DFT results

ilmenite sodium antimonate (R-3); RPBE; volume: 14 Å³/atom [measured: volume = 12.92 Å³/atom (diffraction)]
Ti4S4TeSe3 (P3m1); PBE+D3(BJ); volume: 20 Å³/atom
Ti4LiNaO8 (F-43m); AM05; volume: 11 Å³/atom
zinc-blende SiGe; PET-OMAD-S (machine-learned potential); volume: 21 Å³/atom
Ti2SiO6 (C2); DFT (PBEsol); volume: 18 Å³/atom
ZnMg5O6 (C2/m); rigid-ion Morse (force field); volume: 9 Å³/atom
Sn7S2Se5 (C2/m); vdW-DF; volume: 30 Å³/atom
CoRh (R-3m); MACE-MPA-0 (machine-learned potential); volume: 13 Å³/atom